* orthorhombic LaGaO3 in Pnma: PBEsol unit cell dimension a 5.497 Å, cell parameter along the b axis 7.767 Å, unit cell dimension c 5.500 Å, density ρ 7.259 g cm⁻³, mean nearest-neighbor separation 2.063 Å, mean nearest-neighbour (NN) distance of gallium for a coordination number of 6 1.982 Å; vs experimental value: a = 3.89 Å (pseudocubic, pseudocubic cell, on the paper's own axes), density 7.208 g/cm³ (perovskite, from unit-cell volume)
* monoclinic ZrO2 in P21/c, Mo substituting for Zr, 1 in 8: r2SCAN unit cell dimension a 5.142 Å, cell parameter along the b axis 5.204 Å, unit cell dimension c 5.308 Å, average distance from the dopant site to its 7 nearest neighbors 2.114 Å, lattice volume change on a per-atom basis -1.209 %
* Ac2MnO2Se2 in P-1: HSE06 unit cell dimension a 4.097 Å, cell parameter along the b axis 6.254 Å, unit cell dimension c 6.962 Å
* LaZr2NiN4 in Cmcm, Zn substituting for Ni, 1 in 4: r2SCAN unit cell dimension a 3.308 Å, cell parameter along the b axis 11.09 Å, unit cell dimension c 11.18 Å, average distance from the dopant site to its 4 nearest neighbors 1.969 Å, lattice volume change on a per-atom basis 0.852 %
* layered lithium niobite, point defect Co_{Nb}, dopant: Co, 5.56%: r2SCAN unit cell dimension a 2.901 Å, unit cell dimension c 10.41 Å, average distance from the dopant site to its 6 nearest neighbors 2.155 Å, lattice volume change on a per-atom basis -0.341 %
* ilmenite-type magnesium metatitanate, point defect Ga_{Ti}, 1 out of 8: r2SCAN unit cell dimension a 5.051 Å, unit cell dimension c 13.90 Å, average distance from the dopant site to its 6 nearest neighbors 2.002 Å, lattice volume change on a per-atom basis 0.038 %
* AlAgMg6 in Fmmm, #69: PBEsol (remark: doubtful: the k-mesh, or the interpolation on it, may be too coarse) unit cell dimension a 6.104 Å, cell parameter along the b axis 6.139 Å, unit cell dimension c 17.42 Å
* GaSc6N7 in C2/m, #12, point defect C_{N} (site 4 of 4), 1 out of 21: r2SCAN unit cell dimension a 10.45 Å, cell parameter along the b axis 3.165 Å, unit cell dimension c 9.517 Å, average distance from the dopant site to its 6 nearest neighbors 2.265 Å, lattice volume change on a per-atom basis 0.594 %
* HfZr3Al2C2 in P3m1, Ge substituting for C (next to 6 Zr), 1 in 8: r2SCAN unit cell dimension a 3.355 Å, unit cell dimension c 14.55 Å, average distance from the dopant site to its 6 nearest neighbors 2.501 Å, lattice volume change on a per-atom basis 3.179 %
* molybdic oxide-II in P21/m, #11, point defect Ga_{Mo}, 1 out of 8: r2SCAN+rVV10 unit cell dimension a 3.961 Å, cell parameter along the b axis 3.671 Å, unit cell dimension c 7.112 Å, average distance from the dopant site to its 4 nearest neighbors 1.907 Å, lattice volume change on a per-atom basis 2.102 %
* CuAu in Pm-3m, #221, point defect Cd_{Au}, 1 out of 16: r2SCAN unit cell dimension a 3.077 Å, average distance from the dopant site to its 8 nearest neighbors 2.699 Å, lattice volume change on a per-atom basis 0.307 %
* Cu3Au-type InPt3, point defect Pb_{In}, dopant: Pb, 25%: r2SCAN unit cell dimension a 4.034 Å, average distance from the dopant site to its 12 nearest neighbors 2.880 Å, lattice volume change on a per-atom basis 1.505 %
* CdPbSeTe in P1, #1: rVV10 unit cell dimension a 4.477 Å, cell parameter along the b axis 9.910 Å, unit cell dimension c 10.18 Å
* SrRuCoO6 in P312: r2SCAN unit cell dimension a 5.030 Å, unit cell dimension c 5.298 Å
* In2AuYb in Cmcm, #63: PBEsol unit cell dimension a 4.510 Å, cell parameter along the b axis 10.67 Å, unit cell dimension c 7.518 Å, density ρ 11.01 g cm⁻³, mean nearest-neighbor separation 2.865 Å, separation of the closest pair of atoms 2.799 Å; vs experimental value: a = 4.559, b = 10.764, c = 7.552 Å (diffraction, on the paper's own axes)
* CrCoP2 in Pmc21, #26: r2SCAN unit cell dimension a 3.152 Å, cell parameter along the b axis 5.807 Å, unit cell dimension c 5.206 Å, density ρ 6.026 g cm⁻³, mean nearest-neighbor separation 2.254 Å, separation of the closest pair of atoms 2.225 Å